When CoNiAg [#156] (using the CoNiCu cell parameters) is calculated with PBEsol+DMFT, the maximum long-time d-shell magnetic moment in the paramagnetic phase is 0.813 μB, the largest instantaneous d-electron local moment is 1.582 μB and the effective mass enhancement is 2.165.
When Sc₄RhAu₂Ga [#166] (at 3 GPa) is calculated with DFT (r2SCAN), the computed band gap E_g is 0.00 eV.
When InHOSe [#11] is calculated with MS2, the electron effective mass m* is 0.20 m_e.
We ran DFT (PBEsol) on HfAl2F8 [C2/m] (-1% biaxial strain in the (010) plane) and found that its harmonic mean of the directional hole effective masses is 1.900 m_e, its strain energy per atom is 1.986 meV per atom and its average in-plane stress (tensile positive) is -1.783 GPa.
We ran DFT (r2SCAN) on Fe₇Pt₂Co₅ [#123] (at 12 GPa) and found that its electronic DOS in a window of about ±0.4 eV centered on the Fermi energy is 0.520 states/eV per atom, its degree of spin polarisation around E_F is -52.22 % and its largest atomic spin magnetic moment is 3.023 μB.
When USn₃ [#123] (biaxially strained by +4.5% in the (110) plane, cell otherwise fixed) is calculated with hybrid DFT (HSE06), the computed band gap E_g is 0.00 eV. Experimentally, unstrained USn3 (Pm-3m) has a band gap of 0 eV (a metal, no gap).
We ran DFT (PBEsol) on Mg₂Cd₂ZnSe₅ [#1] (using the Mg₂Cd₂ZnS₅ cell parameters) and found that its average nearest-neighbour interatomic distance is 2.416 Å and its ⟨d⟩ from the Se site to its 4 NNs is 2.455 Å.
We ran DFT (r2SCAN) on InSe [#92] and found that its onset energy of strong light absorption (abs. coeff. 10/μm) is 2.108 eV, its 589 nm reflectivity is 32.33 %, its 589 nm refractive index is 3.571, its Im(ñ) at 589 nm is 0.460, its 193 nm refractive index is 1.253 and its Im(ñ) at 193 nm is 1.509.
We ran DFT (LDA) on Nb₆NiPt [#200] and found that its computed band gap E_g is 0.00 eV.
When In₃Al₂BP₆ [#156] (at 3 GPa) is calculated with r2SCAN0, the computed minimum vertical band gap is 1.443 eV.
We ran DFT (PBEsol) on Sn₃Ti₃CoSeS [#174] (remark: without LO-TO splitting) and found that its highest optical phonon frequency at Γ is 267 1/cm.
We ran DFT (r2SCAN) on NiRh₇Pd₂ [#5] (under biaxial strain of +1.6% in the (001) plane) and found that its electronic DOS in a window of about ±0.2 eV centered on the Fermi energy is 1.384 states/eV per atom, its degree of spin polarisation around E_F is -2.37 % and its largest atomic spin magnetic moment is 0.999 μB.
We ran HISS on TaW₇ [#71] and found that its electronic DOS in a window of about ±0.2 eV centered on the Fermi energy is 0.235 states/eV per atom.
We ran DFT (r2SCAN) on Ta₂MoSi₂C₅ [#156] (P3m1 ordered phase, 43% dissimilar pairs) and found that its V/N is 12.4 Å3/atom.
We ran DFT (r2SCAN) on Pt₃CuSi₆ [#166] and found that its formation energy from the elements is -0.37 eV/atom.
When VMo5Sn2 [P-4m2] is calculated with TM, the electronic DOS in a window of about ±0.2 eV centered on the Fermi energy is 0.585 states/eV per atom.
When MgTlO₆Br [#149] (using the MgTlO₆I cell parameters) is calculated with DFT (r2SCAN), the electronic DOS in a window of about ±0.2 eV centered on the Fermi energy is 0.465 states/eV per atom, the Voigt–Reuss–Hill shear modulus is 37.08 GPa, the isotropic Young's modulus in the Voigt–Reuss–Hill (VRH) scheme is 98.75 GPa, the elastic stiffness c11 is 193.3 GPa, the elastic stiffness c12 is 76.35 GPa and the elastic stiffness c13 is 49.48 GPa.
We ran DFT (r2SCAN) on ordered CrSb₀.₂₅P₁.₇₅ [#1] (at 5 GPa) and found that its longest Sb bond length in the first coordination shell is 2.664 Å and its ΔV/V_0 is -2.920 %.
When O [#136] (at 6 GPa) is calculated with HSE06+D3, the computed band gap E_g is 2.71 eV.
When ordered NiGe₀.₅Si₀.₅ [#26] (uniaxial [100] strain of -0.8%) is calculated with DFT (r2SCAN), the computed band gap E_g is 0.00 eV.
When ordered W₀.₅Mo₀.₅Co₃ [#187] is calculated with DFT (r2SCAN), the computed band gap E_g is 0.00 eV.
We ran DFT (r2SCAN) on RbKS [#62] and found that its formation energy from the elements is -1.25 eV/atom.
When Mn₄SSe₂Te [#25] (at 2 GPa) is calculated with DFT (LDA), the electronic DOS in a window of about ±0.2 eV centered on the Fermi energy is 0.546 states/eV per atom, the degree of spin polarisation around E_F is -64.94 % and the largest atomic spin magnetic moment is 4.541 μB.
When TiPtGa [#194] is calculated with MS-B86bl, the formation energy from the elements is -0.91 eV/atom.
We ran DFT (r2SCAN) on Hg₄GeSTe₄ [#107] (using the Pb₄GeSTe₄ cell parameters) and found that its electronic DOS in a window of about ±0.2 eV centered on the Fermi energy is 0.474 states/eV per atom.
When HfCo₂Sn [#221] is calculated with PET-OMat-S (machine-learned potential), the V/N is 15.6 Å3/atom. As measured, HfCo2Sn (Fm-3m) has a volume of 15.03 Å³/atom (diffraction).
When BaPdGa₆ [#123] (biaxially strained by +2% in the (001) plane, cell otherwise fixed) is calculated with MS2 (remark: doubtful), the electronic DOS in a window of about ±0.2 eV centered on the Fermi energy is 0.375 states/eV per atom.
We ran PET-OMAD-S (machine-learned potential) on Ta₂NbW₂Mo₄ [#12] and found that its Voigt–Reuss–Hill shear modulus is 86.50 GPa, its isotropic Young's modulus in the Voigt–Reuss–Hill (VRH) scheme is 231.3 GPa, its ν (Hill average) is 0.337, its longitudinal wave velocity of the polycrystalline aggregate is 5.046 km/s, its isotropic aggregate V_S is 2.501 km/s and its Debye temperature from elastic constants is 331.0 K.
We ran DFT (PBEsol) on TaNb3AsP3 [Cm] (at 5 GPa) and found that its V/N is 15.5 Å3/atom.
We ran PBEsol+D3(BJ) on BaS [#221] (at 1.5 GPa) (remark: doubtful) and found that its harmonic mean of the directional hole effective masses is 0.379 m_e.
When Zr₃TiC₂Pb₂ [#156] is calculated with hybrid DFT (HSE06) (remark: without LO-TO splitting), the highest optical phonon frequency at Γ is 590 1/cm.
When La₂FeAlO₆ [#12] (biaxially strained by +3% in the (001) plane, cell otherwise fixed) is calculated with DFT (r2SCAN) (remark: doubtful), the harmonic mean of the directional hole effective masses is 1.813 m_e.